Si2As3PO14 (P1, no. 1), -1% (001) biaxial strain by HSE06@PBE -> calculated band gap 4.82 eV
ordered Zn0.25Cd0.75O (P-43m, no. 215) by PBE -> average volume per atom 15.7 Å^3/atom
vacancy-ordered double perovskite Rb2SnBr6 (Fm-3m), at 2 GPa by PBEsol -> calculated band gap 0.82 eV
rock-salt caesium bromide by PBEsol -> direction-averaged optical dielectric constant 2.657; vs measured: CsBr (Pm-3m): electronic permittivity = 2.83
hexagonal diamond Si (P63/mmc), +1.2% biaxial strain in the (0001) plane by SevenNet-0 (machine-learned potential) (remark: without LO-TO splitting) -> ω_max(Γ) 406 cm-1; vs measured: unstrained Si (4-layer polytype, P63/mmc): highest zone-centre phonon = 516 cm⁻¹ (powder, Raman at room temperature)
YMnSi (P4/nmm, no. 129) by r2SCAN (remark: doubtful: it includes the strain energy of another functional's geometry) -> ΔEf -0.60 eV atom⁻¹
TaNb2VO10 (Amm2, no. 38) by PBE -> calculated band gap 1.88 eV
Al5InN6 (P2/m) by PBEsol -> mean distance d_avg of the 6 nearest atoms from the Al site 2.063 Å